[GGA-PBEsol] WZrN₂ (P4/mmm, #123), under an applied pressure of 1.5 GPa: atomic volume = 10.7 Å³ per atom
[MACE-MPA-0 (machine-learned potential)] TiNb₂HfO₈ (Cmm2, #35), biaxially strained by +3% in the (010) plane: atomic volume = 12.6 Å³ per atom
[MACE-MPA-0 (machine-learned potential)] Al₃In₃Au₂Co₂ (Pm, #6), biaxially strained by +2.4% in the (001) plane: atomic volume = 18.3 Å³ per atom
[PET-OMat-S+D3(BJ) (machine-learned potential)] MoWS₂Se₂ (P3m1, #156), biaxially strained by -1% in the (0001) plane: atomic volume = 18.4 Å³ per atom
[r²SCAN] RhRu₉ (P6̄m2, #187), biaxially strained by -2.4% in the (0001) plane: atomic volume = 13.1 Å³ per atom
[GGA-PBE] SnSi3 (P3m1): atomic volume = 24.0 Å³ per atom
[GGA-PBE] LuYLa₂O₆ (P3m1, #156): atomic volume = 14.9 Å³ per atom
[r²SCAN] SnMoS₄ (Cmmm, #65), under an applied pressure of 2 GPa: atomic volume = 20.7 Å³ per atom
[rigid-ion Morse (force field)] tetragonal zirconium oxide, +1% [110] uniaxial strain (remark: doubtful): atomic volume = 11.1 Å³ per atom; vs measured: unstrained ZrO2 (P42/nmc): volume = 11.16 Å³/atom (diffraction)
[vdW-DF-C09] bismuth orthotantalate (BiTaO₄) (I4̄m2, #119), under an applied pressure of 5 GPa: atomic volume = 15.4 Å³ per atom; vs measured: BiTaO4 (Pnna) at ambient pressure: volume = 13.72 Å³/atom (diffraction)
[GGA-PBEsol] Al3PAs2 (P63mc): atomic volume = 22.0 Å³ per atom
[GGA-PBE] sodium ferrite (NaFeO₂) (C2/m, #12), biaxially strained by +0.8% in the (100) plane: atomic volume = 11.0 Å³ per atom; vs measured: unstrained NaFeO2 (Pna21): volume = 13.60 Å³/atom (diffraction)
[GGA-PBEsol] rutile WO2 (P42/mnm): atomic volume = 11.0 Å³ per atom; vs measured: WO2 (P21/c): volume = 11.09 Å³/atom (diffraction)
[Stillinger-Weber (force field)] Hg₂Zn₂S₂TeSe (Pm, #6), biaxially strained by -1% in the (001) plane: atomic volume = 25.1 Å³ per atom
[GGA-PBEsol] SnNa (P4/mmm, #123): atomic volume = 25.2 Å³ per atom; vs measured: SnNa (I41/acd): volume = 29.85 Å³/atom (295 K, diffraction)
[rev-vdW-DF2] ScGe2SbS5 (P3m1): atomic volume = 21.4 Å³ per atom
[MACE-MPA-0 (machine-learned potential)] Cd2LaTaN4 (I-4m2), at 12 GPa: atomic volume = 13.4 Å³ per atom
[MACE-MPA-0 (machine-learned potential)] MgSc2GeO6 (P21/c), at 15 GPa: atomic volume = 9.5 Å³ per atom
[GGA-PBE] Gd2O3 (Ia-3): atomic volume = 16.0 Å³ per atom; vs measured: volume = 15.80 Å³/atom (293 K, diffraction)
[PET-OMAD-S (machine-learned potential)] ZnMg₅O₆ (C2/m, #12), biaxially strained by +2.4% in the (001) plane: atomic volume = 9.7 Å³ per atom
[GGA-PBE] HgPb₂SeTe₂ (P3̄m1, #164): atomic volume = 31.5 Å³ per atom
[GGA-PBEsol] WMo₂Hf₃C₃N₃ (P31m, #157), biaxially strained by +2% in the (0001) plane: atomic volume = 11.3 Å³ per atom
[PET-MAD-S 1.6+D3(BJ) (machine-learned potential)] Zn₆STe₅ (Cm, #8), biaxially strained by +2% in the (010) plane: atomic volume = 27.1 Å³ per atom
[PBE+D3(BJ)] WMoSe4 (P-6m2): atomic volume = 19.7 Å³ per atom
[GGA-PBE] NbGaCs₄Br₁₂ (R3̄m, #166): atomic volume = 39.3 Å³ per atom
[GGA-PBEsol] ordered Hf₀.₅Ti₀.₅Si (P2₁/m, #11), biaxially strained by +2% in the (100) plane: atomic volume = 16.2 Å³ per atom
[GGA-PBEsol] NiSb (P63/mmc), started as wurtzite: atomic volume = 20.4 Å³ per atom
[rev-vdW-DF2] carborundum (SiC) (Pmma, #51): atomic volume = 10.8 Å³ per atom; vs measured: SiC (R3m): volume = 10.33 Å³/atom (diffraction)
[GGA-PBEsol] Ni₂Fe₂O (Cmmm, #65), -0.75% [001] uniaxial strain: atomic volume = 10.5 Å³ per atom
[GGA-PBEsol] Cd₅Pd₅Sr₂ (P6̄m2, #187), biaxially strained by +1.2% in the (0001) plane: atomic volume = 21.1 Å³ per atom
[GGA-PBEsol] ZnMgSi₂As₄ (I4̄, #82), -3.6% [110] uniaxial strain: atomic volume = 22.1 Å³ per atom
[WC] ordered Sn₀.₅Ge₀.₅ (Pmna, #53), biaxially strained by -0.5% in the (001) plane: atomic volume = 29.0 Å³ per atom